SrCaZr<sub>2</sub>O<sub>6</sub> (space group P4/mmm, #123) by DFT (PBEsol) => lowest optical-branch frequency at the BZ center (negative for an imaginary mode) -155.1 1/cm, average ε<sub>∞</sub> 4.659, polarization-averaged long-wavelength refractive index 2.158, birefringence (n<sub>e</sub> − n<sub>o</sub>) 0.000
ZrS<sub>2</sub> (zirconium disulfide), nanosheet by PET-OMAD-S (machine-learned potential) => lowest optical-branch frequency at the BZ center (negative for an imaginary mode) 149.9 1/cm
Ruddlesden-Popper strontium orthostannate (space group I4/mmm, #139) by DFT (PBEsol) => lowest optical-branch frequency at the BZ center (negative for an imaginary mode) 81.20 1/cm
ScIn2GaO6 (space group R3), -2.4% biaxial strain in the (0001) plane by SevenNet-l3i5 (machine-learned potential) => lowest optical-branch frequency at the BZ center (negative for an imaginary mode) 132.3 1/cm
MgTiO3 (space group P4mm) by DFT (PBEsol) => lowest optical-branch frequency at the BZ center (negative for an imaginary mode) 86.76 1/cm, average ε<sub>∞</sub> 4.221, polarization-averaged long-wavelength refractive index 2.054; vs expt.: MgTiO3 (geikielite (hexagonal), R-3): refractive index 2.19 (mean index)
NaSbTe<sub>2</sub> (space group P3m1, #156) by PET-OMat-S (machine-learned potential) => lowest optical-branch frequency at the BZ center (negative for an imaginary mode) 39.69 1/cm
CoAs<sub>6</sub>Te<sub>2</sub> (space group P-62m, #189) by PET-OMat-S (machine-learned potential) => lowest optical-branch frequency at the BZ center (negative for an imaginary mode) -101.8 1/cm
CdI2-type hafnium diselenide, +1.5% (0001) biaxial strain by r2SCAN+rVV10 => lowest optical-branch frequency at the BZ center (negative for an imaginary mode) 103.8 1/cm
Cd4SeS3 (space group P-43m) by r2SCAN+D4 => lowest optical-branch frequency at the BZ center (negative for an imaginary mode) 47.67 1/cm, average ε<sub>∞</sub> 5.752, polarization-averaged long-wavelength refractive index 2.398, birefringence (n<sub>e</sub> − n<sub>o</sub>) 0.000; vs expt.: CdSe0.25S0.75 (alloy, P63mc): refractive index 2.32 (film, transmission)
Zn<sub>2</sub>ZrGeO<sub>6</sub> (space group R3, #146) by SevenNet-l3i5 (machine-learned potential) => lowest optical-branch frequency at the BZ center (negative for an imaginary mode) 65.84 1/cm
Na<sub>2</sub>TaNbO<sub>6</sub> (space group R3, #146), +0.75% (0001) biaxial strain by DFT (PBE) => lowest optical-branch frequency at the BZ center (negative for an imaginary mode) 134.1 1/cm
PbO (lead(II) oxide), nanosheet, biaxial in-plane strain ε = +1.5% by DFT (PBEsol) => lowest optical-branch frequency at the BZ center (negative for an imaginary mode) 78.50 1/cm
NaTi2CSb (space group P4/mmm) by MACE-MPA-0 (machine-learned potential) => lowest optical-branch frequency at the BZ center (negative for an imaginary mode) -79.78 1/cm
TaS2, sheet, on the lattice of TaSe2 by DFT (PBE) => lowest optical-branch frequency at the BZ center (negative for an imaginary mode) 179.6 1/cm
hexagonal close-packed osmium, -1% strain applied along the [11-20] axis by DFT (PBEsol) => lowest optical-branch frequency at the BZ center (negative for an imaginary mode) 166.3 1/cm
CaPbTi<sub>2</sub>O<sub>5</sub>Se (space group Amm2, #38) by DFT (PBE) => lowest optical-branch frequency at the BZ center (negative for an imaginary mode) 41.78 1/cm
HfSi<sub>3</sub>C<sub>4</sub> (space group P3m1, #156) by SevenNet-0 (machine-learned potential) => lowest optical-branch frequency at the BZ center (negative for an imaginary mode) 80.95 1/cm
GeSiO3 (space group Amm2) by DFT (PBE) => lowest optical-branch frequency at the BZ center (negative for an imaginary mode) -61.25 1/cm, average ε<sub>∞</sub> 4.563, polarization-averaged long-wavelength refractive index 2.136
NaFeSn (space group P6<sub>3</sub>/mmc, #194) by SevenNet-0 (machine-learned potential) (remark: not the ground state) => lowest optical-branch frequency at the BZ center (negative for an imaginary mode) 51.29 1/cm
TiMoIrAg (space group Pmm2, #25) by DFT (PBE) => lowest optical-branch frequency at the BZ center (negative for an imaginary mode) 77.54 1/cm
rammelsbergite (nickel diarsenide) by r2SCAN meta-GGA => lowest optical-branch frequency at the BZ center (negative for an imaginary mode) 125.3 1/cm
Pb<sub>2</sub>NiMoO<sub>6</sub> (space group Fm-3m, #225) by PET-OMat-S (machine-learned potential) => lowest optical-branch frequency at the BZ center (negative for an imaginary mode) -122.2 1/cm
In<sub>2</sub>AlSb<sub>3</sub> (space group I-4m2, #119), +0.5% (001) biaxial strain by DFT (PBEsol) => lowest optical-branch frequency at the BZ center (negative for an imaginary mode) 39.00 1/cm
SrHCl (strontium hydride chloride) (space group P4/nmm, #129) by DFT (PBE) => lowest optical-branch frequency at the BZ center (negative for an imaginary mode) 96.18 1/cm, average ε<sub>∞</sub> 3.511, polarization-averaged long-wavelength refractive index 1.874, birefringence (n<sub>e</sub> − n<sub>o</sub>) -0.005